Task: estimate the PET-OMat-S (machine-learned potential) result for the point defect V(Sn)^{×} (site 1 of 2) in Sn2NiCu5 (Pmm2, no. 25) (32-atom host supercell, chemical potentials taken from the elemental phases).
Answer: E_form 1.78 eV

Task: estimate the PBEsol result for the (100) surface of Zn2SeS (Pmn21) (3.9 Å film).
Answer: ionization potential (IP) 6.15 eV

Q: What does PBE give for half-Heusler TiCoSb (F-43m)?
A: The mean atomic volume is 17.0 Å³ per atom.

Q: What does PBE give for ordered In0.4Al0.6As (C2, no. 5)?
A: The unit cell dimension a is 13.17 angstrom, the lattice constant b is 5.906 angstrom and the c lattice constant is 9.313 angstrom.

Experiment gives ZrO2 (P21/c) a volume of 11.72 Å³/atom (diffraction).
Q: What does SevenNet-l3i5 (machine-learned potential) give for rutile-type zirconia (P42/mnm, no. 136)?
A: The mean atomic volume is 13.3 Å³ per atom.

Q: What does LDA give for the (110) surface of Na2Mg2SbAs (Pmma) (9.0 Å film)?
A: The theoretical band gap is 0.79 eV.

Task: estimate the PBE result for the point defect Ge(Si) (next to 4 Al, 1 Si and 5 W) in AlW2Si3 (P4mm, no. 99) (1/12 substitution).
Answer: substitution energy E_sub 0.53 eV

Task: estimate the PBEsol result for the (010) face of MnNa2Cl4 (Pbam, no. 55) (11.7-Å-thick slab).
Answer: ionization potential (IP) 5.31 eV

Q: What does SCAN give for the point defect Ge(Al) in rhombohedral lanthanum aluminate (R-3c, no. 167) (1/8 substitution) (remark: doubtful: it includes the strain energy of another functional's geometry)?
A: The substitution energy E_sub is 6.96 eV.

In experiments on HfSi2 (Cmcm), the volume is 16.23 Å³/atom (diffraction).
Task: estimate the PET-OMAD-S (machine-learned potential) result for C49 HfSi2 (Cmcm).
Answer: mean atomic volume 15.9 Å³ per atom

Q: What does r2SCAN give for the point defect V(S)^{×} (site 1 of 4) in W3NbS8 (Pmm2, no. 25) (24 atoms per supercell) (remark: doubtful)?
A: The density of states N(E) averaged over approximately EF ± 0.4 eV is 0.253 states/eV per atom.

Q: What does PBEsol give for the (100) face of D022 niobium trialuminide (5.8-Å-thick slab)?
A: The mean NN distance is 2.694 angstrom, the separation of the film's two opposite outermost atomic planes is 3.861 angstrom and the smallest interatomic separation is 2.663 angstrom.

Task: estimate the r2SCAN result for the (001) surface of HfTa2Si6 (C222) (19.9 Å film).
Answer: surface energy 2.50 J/m²

Task: estimate the r2SCAN+D3(BJ) result for GaAl5Sb6 (Cm).
Answer: theoretical largest gap near EF 1.212 eV and theoretical energy of the lowest unoccupied state relative to the highest occupied state 1.212 eV

Q: What does PBE give for the (11-20) face of zinc silicon nitride (P3m1, no. 156) (4.6-Å-thick slab)?
A: The mean NN distance is 1.763 angstrom, the separation of the film's two opposite outermost atomic planes is 3.471 angstrom and the smallest interatomic separation is 1.643 angstrom.

Task: estimate the HSE06@PBE result for ordered Ba0.5Sr0.5F2 (R-3m, no. 166).
Answer: theoretical direct band gap 8.640 eV

Task: estimate the HSE06 result for the (11-20) face of ordered LiCl0.6Br0.4 (R-3m, no. 166) (7.2-Å-thick slab).
Answer: theoretical direct band gap 5.846 eV

Q: What does HSE06@PBE give for the (110) face of beta-gallium oxide (9.0-Å-thick slab)?
A: The ionization potential (IP) is 8.20 eV.

Task: estimate the PBEsol result for the point defect Ta(W) in ReWO6 (P4/mmm, no. 123) (1/4 substitution).
Answer: unit cell dimension a 5.374 angstrom, c lattice constant 3.797 angstrom, mean distance between the dopant and its 6 nearest neighbours 1.951 angstrom and volume change per atom 0.948 %

Task: estimate the PBE0@PBE result for the point defect V(In)^{×} in ordered In0.25Ga0.25Al0.5N (P-42m, no. 111) (32 atoms per supercell).
Answer: net magnetic moment of the simulation cell (spin only) 3 Bohr magnetons and maximum atom-resolved spin moment 0.231 Bohr magnetons

Task: estimate the PET-OMat-S (machine-learned potential) result for the (10-10) face of Zr2HfCN2 (P-3m1, no. 164) (8.4-Å-thick slab).
Answer: surface energy 2.53 J/m²

Task: estimate the PBEsol result for the point defect La(Y)^{×} in Ni2YLaC4 (Pmm2, no. 25) (32-atom host supercell, chemical potentials taken from the elemental phases) (remark: doubtful: it includes the strain energy of another functional's geometry).
Answer: E_form 0.13 eV

Q: What does LDA give for a nanosheet of 2H-tungsten ditelluride (thickness of 3 layers) (remark: doubtful)?
A: The orientationally averaged effective hole mass (harmonic average) is 0.401 m₀.

Q: What does LDA give for a sheet of SnSSe (P63mc) (1 layer)?
A: The cleavage energy Ecl is 0.20 J/m².